{"formula": "Be3HgTe4", "sg": "P-43m", "xc": "DFT-HSE06", "calculated smallest direct gap [eV]": 1.704, "direction-averaged hole mass mh (harmonic mean) [m0]": 0.275, "isotropic shear modulus μ (Hill approximation) [GPa]": 30.76, "Young's modulus E in the Hill approximation [GPa]": 77.82, "C11 [GPa]": 85.65, "C12 [GPa]": 39.96}
{"formula": "Ti6Ga2Se", "sg": "Fm-3m", "xc": "rSCAN", "calculated smallest direct gap [eV]": 0.209}
{"formula": "ScAl2Ga2N5", "sg": "I-4m2", "case": "-1% biaxial strain parallel to (001)", "xc": "DFT-HSE06", "calculated smallest direct gap [eV]": 3.649, "E_strain [meV atom⁻¹]": 1.913, "mean in-plane stress σ∥ (positive = tensile) [GPa]": -2.578}
{"formula": "molybdenum digermanide (MoGe2)", "sg": "P6222", "case": "-1.5% biaxial strain parallel to (0001)", "xc": "r2SCAN0", "calculated smallest direct gap [eV]": 1.587, "E_strain [meV atom⁻¹]": 8.007, "mean in-plane stress σ∥ (positive = tensile) [GPa]": -6.035}
{"formula": "C23H6F10O2S2", "sg": "P-1", "xc": "HISS", "calculated smallest direct gap [eV]": 2.171}
{"formula": "monoclinic scandium oxide fluoride", "case": "+1% biaxial strain parallel to (001)", "xc": "GLLB-SC", "calculated smallest direct gap [eV]": 7.676}
{"formula": "Fr2PtF6", "sg": "Fm-3m", "xc": "DFT-HSE06", "calculated smallest direct gap [eV]": 5.087, "median of the optical transition energies [eV]": 13.82}
{"formula": "PbTiGeO5", "sg": "C2/c", "case": "at the lattice parameters of CaTiGeO5", "xc": "DFT-HSE06", "calculated smallest direct gap [eV]": 2.964}
{"formula": "ZrTiGe2O8", "sg": "I-4", "case": "-1.2% biaxial strain parallel to (001)", "xc": "DFT-HSE06", "calculated smallest direct gap [eV]": 4.569, "E_strain [meV atom⁻¹]": 4.605, "mean in-plane stress σ∥ (positive = tensile) [GPa]": -6.285}
{"formula": "ordered Cd0.5Hg0.5S", "sg": "Pna21", "case": "+1.5% biaxial strain parallel to (001)", "xc": "DFT-PBEsol", "calculated smallest direct gap [eV]": 0.292}
{"formula": "ordered PbSe0.5Te0.5", "sg": "P3m1", "expt.": "PbSe0.5Te0.5 (alloy, Fm-3m): band gap 0.3 eV (300 K, optical gap)", "xc": "GW (G0W0@r2SCAN)", "calculated smallest direct gap [eV]": 1.487}
{"formula": "MgZn4S3Se2", "sg": "R3m", "xc": "DFT-PBEsol", "calculated smallest direct gap [eV]": 1.435}
{"formula": "scandium(III) oxide (Sc2O3)", "sg": "C2/m", "case": "+3.6% shear, axes [001] and [010]", "expt.": "unstrained Sc2O3 (bixbyite, Ia-3): band gap 6.3 eV", "xc": "DD-PBE0", "calculated smallest direct gap [eV]": 6.068}
{"formula": "GaAl4P4As", "sg": "R3m", "case": "at the lattice parameters of GaAl4P4Sb", "xc": "TPSS", "calculated smallest direct gap [eV]": 1.787}
{"formula": "Bi2Ge3O9", "sg": "P63/m", "case": "+0.5% biaxial strain parallel to (0001)", "xc": "DFT-HSE06", "calculated smallest direct gap [eV]": 4.504}
{"formula": "C5H4N2O2", "sg": "P21/m", "case": "at p = 4 GPa", "xc": "DD-r2SCANH", "calculated smallest direct gap [eV]": 5.667}
{"formula": "Ruddlesden–Popper Ba3Hf2S7", "sg": "I4/mmm", "case": "+3.6% shear, axes [110] and [001]", "xc": "MS1", "calculated smallest direct gap [eV]": 1.251}
{"formula": "CaGe2S3", "sg": "I4/mmm", "case": "on the lattice of CaSn2S3", "xc": "DFT-HSE06", "calculated smallest direct gap [eV]": 1.389, "direction-averaged hole mass mh (harmonic mean) [m0]": 0.211}
{"formula": "Ga4Se3S", "sg": "P63mc", "xc": "M06-2X", "calculated smallest direct gap [eV]": 4.705}
{"formula": "Ag2InGaS4", "sg": "I-42m", "xc": "DFT-HSE06", "calculated smallest direct gap [eV]": 1.558, "median of the optical transition energies [eV]": 6.683}
{"formula": "LaFBr2", "sg": "P63/mmc", "xc": "HSE06+D3", "calculated smallest direct gap [eV]": 5.097}
{"formula": "2H-YCuO2", "sg": "P63/mmc", "xc": "RS-DDH", "calculated smallest direct gap [eV]": 4.502, "median of the optical transition energies [eV]": 8.945}
{"formula": "C5H13N3O3", "sg": "P-1", "case": "+1% biaxial strain parallel to (001)", "xc": "rVV10", "remark": "doubtful: the cell isn't fully relaxed", "calculated smallest direct gap [eV]": 3.514}
{"formula": "Pb2HfZrF12", "sg": "C222", "xc": "WC", "calculated smallest direct gap [eV]": 4.942}